Computed values

We ran LDA on a free-standing 2D crystal of Td-WTe2 (layer number N = 1) (remark: doubtful: it includes the strain energy of another functional's geometry) and found that its E_f is -0.07 eV per atom. We ran MACE-MPA-0 (machine-learned potential) on CoAgCu2 intermetallic in No. 187 and found that its E_f is 0.23 eV per atom. We ran PBEsol on ordered Ta0.5Nb0.5C in No. 174 (remark: doubtful: it includes the strain energy of another functional's geometry) and found that its E_f is -0.13 eV per atom. When ordered ZnSe0.25Te0.625S0.125 in No. 6 is calculated with PET-MAD-S 1.6 (machine-learned potential), the E_f is -0.68 eV per atom. When magnesium mercury sulfide (MgHg2S3) in No. 156 is calculated with r²SCAN, the E_f is -0.67 eV per atom. We ran MACE-MPA-0 (machine-learned potential) on HfTiTa2Si8 in Cm and found that its E_f is -0.47 eV per atom. We ran PBEsol on a free-standing 2D crystal of BiSb3Te3Se3 and found that its E_f is -0.18 eV per atom. When ordered Ga0.5Al1.5O3 in No. 146 is calculated with RPBE (remark: doubtful: it includes the strain energy of another functional's geometry), the E_f is -2.44 eV per atom. When TlAlPAs in No. 6 is calculated with PET-OMat-S (machine-learned potential), the E_f is -0.15 eV per atom. We ran MS2 on Pb4GeSeTe4 in No. 160 (remark: doubtful: it includes the strain energy of another functional's geometry) and found that its E_f is -0.32 eV per atom. When BiSb3Te6 in No. 6 is calculated with LAK (remark: doubtful: it includes the strain energy of another functional's geometry), the E_f is -0.01 eV per atom. We ran rev-vdW-DF2 on ordered Cd0.25Zn0.75Te in No. 6 (remark: doubtful: it includes the strain energy of another functional's geometry) and found that its E_f is -0.39 eV per atom. When Ga5PAs2Sb2 in Imm2 is calculated with PET-MAD-S 1.6 (machine-learned potential), the E_f is -0.34 eV per atom. We ran PBEsol on La3AlO6 in Cmc21 and found that its E_f is -3.45 eV per atom. We ran r²SCAN on PtAg3Cu4 in R3m (remark: doubtful: it includes the strain energy of another functional's geometry) and found that its E_f is 0.05 eV per atom. We ran rev-vdW-DF2 on W4Se3Te5 in Pm and found that its E_f is -0.14 eV per atom. When ordered In0.5Ga0.5AlO3 in No. 146 is calculated with r²SCAN, the E_f is -2.52 eV per atom. We ran r²SCAN on Zn3Cd2HgS6 in P1 and found that its E_f is -0.78 eV per atom. We ran r²SCAN+rVV10 on TiSSe in No. 186 (remark: doubtful: it includes the strain energy of another functional's geometry) and found that its E_f is -1.44 eV per atom. We ran r²SCAN on indium aluminum oxide (InAlO3) in No. 12 (remark: doubtful: it includes the strain energy of another functional's geometry) and found that its E_f is -2.59 eV per atom. When ferroelectric LiTaO3 in No. 161 is calculated with RPBE (remark: doubtful: it includes the strain energy of another functional's geometry), the E_f is -2.57 eV per atom. As measured, it has a formation enthalpy of -1419.2 kJ/mol (hexagonal, 298 K). When ordered Sn0.5Ge0.25Si0.25 in No. 160 is calculated with PBEsol, the E_f is 0.08 eV per atom. When ordered ScMg0.5Zn0.5AlO4 in No. 44 is calculated with PBEsol (remark: doubtful: it includes the strain energy of another functional's geometry), the E_f is -2.96 eV per atom. When ordered Ta0.5Nb0.5As1.5P0.5 in No. 8 is calculated with PBE, the E_f is -0.54 eV per atom. When beta-Ga2O3 in C2/m is calculated with MACE-MPA-0+D3(BJ) (machine-learned potential), the E_f is -2.09 eV per atom. Experimentally, Ga2O3 (C2/m) has a formation enthalpy of -1105 kJ/mol. When ordered W0.75Mo0.25Se2 in No. 6 is calculated with optB86b-vdW (remark: doubtful: it includes the strain energy of another functional's geometry), the E_f is -0.48 eV per atom. We ran optB86b-vdW on Ti7CN6 in No. 166 (remark: doubtful: it includes the strain energy of another functional's geometry) and found that its E_f is -1.82 eV per atom. We ran PBE on nickel lead phosphide (NiPb3P4) in No. 121 and found that its E_f is 0.08 eV per atom. When HfScB4 in Immm is calculated with WC (remark: doubtful: it includes the strain energy of another functional's geometry), the E_f is -0.99 eV per atom. When marcasite-type RuSb2 is calculated with r²SCAN (remark: doubtful: it includes the strain energy of another functional's geometry), the E_f is -0.29 eV per atom. In the lab, it shows a formation enthalpy of -50.39 kJ/mol (powder, high-temperature direct synthesis calorimetry). We ran SevenNet-l3i5 (machine-learned potential) on Sb3GaSe4Te2 in No. 8 (remark: doubtful: it includes the strain energy of another functional's geometry) and found that its E_f is -0.24 eV per atom. We ran PBE on zirconium nitride (ZrN) in No. 194 (remark: doubtful: it includes the strain energy of another functional's geometry) and found that its E_f is -1.41 eV per atom. Experiment gives ZrN (Fm-3m) a formation enthalpy of -365.3 kJ/mol (298 K, NIST-JANAF thermochemical tables).